First-principles data

Compound & Space group & System & Theory & Result & experiment \\
\hline
rhodochrosite (manganous carbonate) & R-3c, No. 167 & at 300 K & r²SCAN+U & lattice thermal conductivity (a) 6.7 W/(m K); lattice thermal conductivity (b) 6.7 W/(m K); lattice thermal conductivity (c) 6.6 W/(m K) & thermal conductivity = 3.85 W/(m K) (polycrystal, 97% dense, 304 K, measured on a machined disk) \\
Bi2 Co2 Nb1 Sc1 & Pmn2$_1$, #31 & - & r²SCAN & rms displacement along one axis at 298 K (Sc) 0.076 Å; rms displacement along one axis at 298 K (Nb) 0.065 Å; rms displacement along one axis at 298 K (Co) 0.069 Å; rms displacement along one axis at 298 K (Bi) 0.067 Å & - \\
I2 O1 Sr2 & Ibam, #72 & conduction-band electrons & HSE06 with spin–orbit coupling & Seebeck coefficient at 300 K (doping 1e+18 per cm³) -412 μV/K; Seebeck coefficient at 300 K (doping 1e+19 per cm³) -220 μV/K; Seebeck coefficient at 300 K (doping 1e+20 per cm³) -82 μV/K & - \\
Y3CrS6 & Pnnm & at 600 K & r²SCAN & cubic forces at classical thermal displacements percent of harmonic 21; four phonon percent of heat carrying phonons scattering 12; tunnelling percent of conductivity 27 & - \\